{"compound": "rock-salt ZnO", "space_group": "Fm-3m", "method": "Boltzmann equation in r2SCAN", "share of the lattice thermal conductivity that is tunnelling between modes at 300 K by the Boltzmann equation in r2SCAN [%]": 4.02, "ratio of the best direction's lattice thermal conductivity to the worst's at 300 K by the Boltzmann equation in r2SCAN": 1.00, "lattice thermal conductivity in r2SCAN at 300 K in the worst direction [W/(m K)]": 10.2, "mean width of the phonons, as a share of their frequency, at 300 K by the Boltzmann equation in r2SCAN [%]": 6.25, "mean lattice thermal conductivity at 300 K by the Boltzmann equation in r2SCAN [W/(m K)]": 10.15, "measured": "ZnO (wurtzite, P63mc): thermal conductivity 0.54 W/(cm K) (300 K)"}
{"compound": "CdP2", "space_group": "Pna21", "method": "Boltzmann equation in r2SCAN", "share of the lattice thermal conductivity that is tunnelling between modes at 300 K by the Boltzmann equation in r2SCAN [%]": 0.56, "ratio of the best direction's lattice thermal conductivity to the worst's at 300 K by the Boltzmann equation in r2SCAN": 1.15, "lattice thermal conductivity in its worst direction at 300 K by the Boltzmann equation in r2SCAN [W/(m K)]": 8.75, "mean width of the phonons, as a share of their frequency, at 300 K by the Boltzmann equation in r2SCAN [%]": 1.06, "mean lattice thermal conductivity at 300 K by the Boltzmann equation in r2SCAN [W/(m K)]": 9.23, "measured": "CdP2 (P43212): thermal conductivity 15 W/(m K) (single crystal, 300 K)"}